[DFT-PBEsol] CrNbCSi in R3m, -1% isotropic strain within the (0001) plane: total magnetic moment per atom = 0.07 μB per atom
[MACE-MPA-0 (machine-learned potential)] ScTaO₄ in P2₁ (remark: without LO-TO splitting): maximum zone-center phonon frequency (no LO-TO splitting) = 792 cm⁻¹
[DFT-PBEsol] MnFePt₂ in Pmmm: total magnetic moment per atom = 0.00 μB per atom
[PET-OMat-S+D3(BJ) (machine-learned potential)] YSc₃AlN₅ in Cm, -0.5% isotropic strain within the (010) plane: ΔE vs. the undeformed cell = 0.720 meV/atom, average in-plane normal stress (+ tensile, − compressive) = -2.065 GPa
[AM05] PbHgS2 in R-3m: average volume per atom = 23.0 A^3/atom
[DFT-r2SCAN] GaSbTe₃ in Immm: DOS within ~0.2 eV of EF = 0.354 states/eV per atom
[LDA (VWN)] PbSnO₂, nanosheet: calculated bandgap energy = 2.41 eV
[DFT-PBEsol] NbGe₂ in I4/mmm: DOS within ~0.2 eV of EF = 0.303 states/eV per atom, Fermi-surface average of vF = 7.036 10⁵ m/s
[DFT-HSE06] Co4SiGe3 in R3, +2% biaxial strain in the (0001) plane, other dimensions held (remark: doubtful: the step to a band edge, which was taken from another method's bands, may not hold here): calculated bandgap energy = 0.00 eV
[DFT-HSE06] NbN in I4₁md: calculated Eg^dir = 1.174 eV
[DFT-PBE] ScCrO₃ in R3c, FM: average volume per atom = 10.8 A^3/atom
[DFT-PBEsol] ordered Mg₀.₅Zn₀.₅O in R-3m, -3% strain applied along the [0001] axis: lowest optical phonon frequency at Γ (imaginary shown as negative) = 179.8 cm⁻¹, relative permittivity εr (electronic contribution, averaged over directions) = 4.011
[DFT-PBEsol] HfZr₂TiO₈ in C222, +2.4% isotropic strain within the (001) plane: longest O–X distance (X = first-shell neighbor) = 2.190 angstrom, out-of-plane strain normal to (001) = -2.970 %
[DFT-PBEsol] 4H-ZnS, -2.25% (0001) biaxial strain, out-of-plane dimension fixed (remark: without LO-TO splitting): maximum zone-center phonon frequency (no LO-TO splitting) = 357 cm⁻¹; vs measured: unstrained ZnS (F-43m): highest zone-centre phonon 277 cm⁻¹ (Raman scattering at room temperature)
[rev-vdW-DF2] MnSnCl₆ in R3, +2% isotropic strain within the (0001) plane: calculated bandgap energy = 1.11 eV
[DFT-PBE] VNi₃Si₈ in Cmmm: crystal density = 4.490 g/cm³, mean nearest-neighbour distance = 2.361 angstrom, cell parameter a = 7.939 angstrom, b = 11.27 angstrom, unit cell dimension c = 3.735 angstrom, mean distance between the vanadium site and the 8 closest atoms = 2.438 angstrom